Task: estimate the r2SCAN result for the (001) surface plane of AlInZn2La (#119) (top layer half a layer of Zn, then La).
Answer: vacuum work function 3.70 eV

Q: What does r2SCAN give for the (001) surface plane of Al2Pd5Y (#139) (top layer 2 Pd, then Al)?
A: The vacuum work function is 4.68 eV.

Task: estimate the r2SCAN result for the (001) surface of Sr6Zn2N (P21/c) (ending in half a plane of Sr over 2 Sr).
Answer: vacuum work function 2.66 eV

Task: estimate the r2SCAN result for the (100) surface plane of In3P2O8 (#220) (top layer 0.5 In (out of 3 In), then half a layer of O, P, 2 O, 2.5 In (out of 3 In) and 2 O).
Answer: vacuum work function 4.70 eV

Q: What does r2SCAN give for the (10-11) surface plane of hcp cobalt (top layer Co, then Co)?
A: The vacuum work function is 4.68 eV.
In the lab, Co (P63/mmc) shows a work function of 5 eV (UPS).

Q: What does r2SCAN give for the (10-11) surface plane of AgPdBa6 (#163) (top layer Ba, then Ba and Ba)?
A: The vacuum work function is 2.27 eV.

Q: What does r2SCAN give for the (110) surface plane of Pd6Ca2Ge (#12) (top layer Pd, then Ca)?
A: The vacuum work function is 3.32 eV.

Task: estimate the r2SCAN result for the (010) surface plane of V4KO10 (#63) (top layer 2 O, then KO2).
Answer: vacuum work function 6.10 eV

Task: estimate the r2SCAN result for the (10-10) surface plane of Cr6MgP4 (#187) (top layer Mg, then 2 Cr).
Answer: vacuum work function 3.84 eV

Q: What does r2SCAN give for the (111) surface of ScPd (Pm-3m) (ending in half a plane of Pd over Sc)?
A: The vacuum work function is 3.42 eV.

Task: estimate the r2SCAN+rVV10 result for the (210) surface of Sb (Pm-3m) (ending in half a plane of Sb over Sb).
Answer: vacuum work function 4.41 eV
In the lab, Sb (rhombohedral, R-3m) shows a work function of 4.6 eV.

Task: estimate the r2SCAN result for the (100) surface plane of Cu2Ti (#63) (top layer Cu, then Ti).
Answer: vacuum work function 4.80 eV